When KCuC2 (P42/mmc) is measured, the highest zone-centre phonon is 1959 cm⁻¹ (powder, Raman). When KCuC$_{2}$ (#123) is calculated with hybrid DFT (HSE06) (remark: without LO-TO splitting), the highest Γ-point phonon frequency is 2035 1/cm.
We ran r²SCAN+D3(BJ) on MgPb$_{2}$I$_{6}$ (#12) (remark: without LO-TO splitting) and found that its highest Γ-point phonon frequency is 204 1/cm.
We ran DFT-PBEsol on La$_{3}$Bi$_{2}$Se (#71) (with the lattice vectors of La$_{3}$Bi$_{2}$Te) (remark: without LO-TO splitting) and found that its highest Γ-point phonon frequency is 132 1/cm.
When Lu$_{3}$Zr (#221) is calculated with DFT (r2SCAN) (remark: without LO-TO splitting), the highest Γ-point phonon frequency is 132 1/cm.
When Rh$_{4}$Ni (#87) (pressure: 2.5 GPa) is calculated with HSE03 (remark: without LO-TO splitting), the highest Γ-point phonon frequency is 231 1/cm.
When Ti$_{2}$RhNi (#123) (with the lattice vectors of Sc$_{2}$RhNi) is calculated with DFT (r2SCAN) (remark: without LO-TO splitting), the highest Γ-point phonon frequency is 238 1/cm.
When HfZr$_{3}$N (#221) is calculated with DFT (LDA) (remark: without LO-TO splitting), the highest Γ-point phonon frequency is 512 1/cm.
When InGaAl2P4 (P3m1) is calculated with DFT-PBEsol (remark: without LO-TO splitting), the highest Γ-point phonon frequency is 440 1/cm.
Experimentally, unstrained ZnAl2O4 (Fd-3m) has a highest zone-centre phonon of 758 cm⁻¹ (single crystal, Raman). We ran DFT-PBEsol on gahnite (ZnAl$_{2}$O$_{4}$) ((110) biaxial strain, ε = -3%) (remark: without LO-TO splitting) and found that its highest Γ-point phonon frequency is 789 1/cm.
Experiment gives unstrained SnO2 (rutile (cassiterite), P42/mnm) a highest zone-centre phonon of 773 cm⁻¹ (Raman). We ran rigid-ion Morse (force field) on pyrite-type SnO2 (Pa-3) (+2.25% shear strain between [110] and [001]) (remark: without LO-TO splitting) and found that its highest Γ-point phonon frequency is 777 1/cm.
When YZrIn$_{2}$ (#225) is calculated with SevenNet-l3i5 (machine-learned potential) (remark: without LO-TO splitting), the highest Γ-point phonon frequency is 133 1/cm.
When InGa$_{3}$P$_{2}$Sb$_{2}$ (#6) (uniaxially strained by -3% along [100]) is calculated with SevenNet-l3i5 (machine-learned potential) (remark: without LO-TO splitting), the highest Γ-point phonon frequency is 317 1/cm.
When RbNa$_{2}$H$_{3}$ (#71) (uniaxially strained by -0.75% along [001]) is calculated with hybrid DFT (HSE06) (remark: without LO-TO splitting), the highest Γ-point phonon frequency is 915 1/cm.
We ran GFN1-xTB (tight binding) on CuPt-ordered In$_{0.5}$Al$_{0.5}$P ((0001) biaxial strain, ε = -3%) (remark: without LO-TO splitting) and found that its highest Γ-point phonon frequency is 397 1/cm.
We ran DFT-PBEsol on ordered Zn$_{0.5}$Hg$_{0.5}$Te (#156) ((11$\bar{2}$0) biaxial strain, ε = -1.5%) (remark: without LO-TO splitting) and found that its highest Γ-point phonon frequency is 187 1/cm.
We ran vdW-DF-cx on AgBr3 (R-3m) (remark: doubtful: it relaxed to a cell whose proportions differ from the given one's by over 8%; without LO-TO splitting) and found that its highest Γ-point phonon frequency is 173 1/cm.
When Rh$_{2}$ZnIn (#123) is calculated with BEEF-vdW (remark: without LO-TO splitting), the highest Γ-point phonon frequency is 200 1/cm.
When In2GaSb3 (P3m1) is calculated with MACE-MPA-0 (machine-learned potential) (remark: without LO-TO splitting), the highest Γ-point phonon frequency is 193 1/cm.
When C11b Cr$_{2}$Al ((110) biaxial strain, ε = +1.6%) is calculated with DFT-PBEsol (remark: without LO-TO splitting), the highest Γ-point phonon frequency is 390 1/cm.
When CuIn4AlSe8 (P-42m) is calculated with PET-OMat-S (machine-learned potential) (remark: without LO-TO splitting), the highest Γ-point phonon frequency is 350 1/cm.
Measurements on NaSr2O6I (P21/c) find a highest zone-centre phonon of 725 cm⁻¹ (powder, Raman spectroscopy). When NaSr2O6I (R-3) is calculated with DFT-PBEsol (remark: without LO-TO splitting), the highest Γ-point phonon frequency is 712 1/cm.
We ran GFN1-xTB (tight binding) on Al4PAs2Sb (I-4) (remark: without LO-TO splitting) and found that its highest Γ-point phonon frequency is 401 1/cm.
When TaRu3Ge2 (P4/mmm) (+1.6% uniaxial strain along [001]) is calculated with DFT (r2SCAN) (remark: without LO-TO splitting), the highest Γ-point phonon frequency is 251 1/cm.
We ran PET-OMAD-S (machine-learned potential) on InGaBAlP$_{4}$ (#6) (remark: without LO-TO splitting) and found that its highest Γ-point phonon frequency is 623 1/cm.